Computed values

thorium phosphide (ThP2) (P4/nmm); MACE-MPA-0 (machine-learned potential); E_form: -1.06 eV/atom
Sr2ZrSnO6 (P4/mmm); optB88-vdW (remark: doubtful: it includes the strain energy of another functional's geometry); E_form: -3.07 eV/atom
calcium zirconium tin oxide (Ca2ZrSnO6) (P4/mmm); DFT-PBE; E_form: -2.54 eV/atom
Hf1 O5 Se1 (Pnma); DFT-PBE; E_form: -1.78 eV/atom
orthorhombic zinc tin nitride (Pna21); DFT-PBE; E_form: 0.07 eV/atom
FeB-type titanium monosilicide (Pnma); PET-OMAD-S (machine-learned potential); E_form: -0.86 eV/atom; vs lab value: formation enthalpy -39.2 kcal/mol (298 K)
Br1 Cl3 Rb4 (Pmmm); DFT (LDA); E_form: -2.08 eV/atom
Ca2 Se3 Sn2 Te3 (Cm); vdW-DF-cx (remark: doubtful: it includes the strain energy of another functional's geometry); E_form: -0.77 eV/atom
GST124 (I-4m2); LAK; E_form: 0.10 eV/atom; vs lab value: GeSb2Te4 (layered tetradymite-like, R-3m): formation enthalpy -79.14 kJ/mol (298 K, silver-saturated, extrapolated from 455-505 K, EMF of galvanic cells)
C1 Ga1 Ge1 Ta1 (R3m); revPBE (remark: doubtful: it includes the strain energy of another functional's geometry); E_form: 0.28 eV/atom
C1 O6 Si2 (C2); MACE-MPA-0 (machine-learned potential); E_form: -2.27 eV/atom
Al1 Bi1 In3 P3 (Amm2); DFT (LDA); E_form: -0.02 eV/atom
lithium ruthenium copper oxide (LiRu2CuO6) (R32); AM05; E_form: -1.07 eV/atom
Ga4 N1 P2 Sb1 (P-4m2); LAK (remark: doubtful: it includes the strain energy of another functional's geometry); E_form: -0.25 eV/atom
strontium nickel molybdate (Fm-3m); DFT (LDA) (remark: doubtful: it includes the strain energy of another functional's geometry); E_form: -2.60 eV/atom; vs lab value: Sr2NiMoO6 (I4/m): formation enthalpy -2418 kJ/mol (powder, 298.15 K, drop solution calorimetry)
CsCl-type PtZr; DFT-PBEsol; E_form: -0.91 eV/atom; vs lab value: PtZr (Cmcm): formation enthalpy -190 kJ/mol
WMo2 (Fmmm); MACE-MPA-0 (machine-learned potential); E_form: 0.00 eV/atom
As1 I1 Ni1 Pt1 (P3m1); DFT-PBE; E_form: 0.01 eV/atom
magnesium indium aluminum oxide (MgInAlO4) (R3m); PBE+D4 (remark: doubtful: it includes the strain energy of another functional's geometry); E_form: -2.51 eV/atom
Cs2 Ge1 O4 Pb1 (C2); SevenNet-0+D3(BJ) (machine-learned potential); E_form: -1.57 eV/atom
potassium sodium aluminum arsenide (K2NaAlAs2) (Ibam); DFT-PBE; E_form: -0.58 eV/atom
platinum palladium silicide (Pt3PdSi4) (Pm); PET-OMAD-S (machine-learned potential); E_form: -0.71 eV/atom
Ti4ZnPbC2 (P-6m2); MACE-MPA-0 (machine-learned potential); E_form: -0.59 eV/atom
zinc indium sulfide (I-4); PBE+D3; E_form: -0.79 eV/atom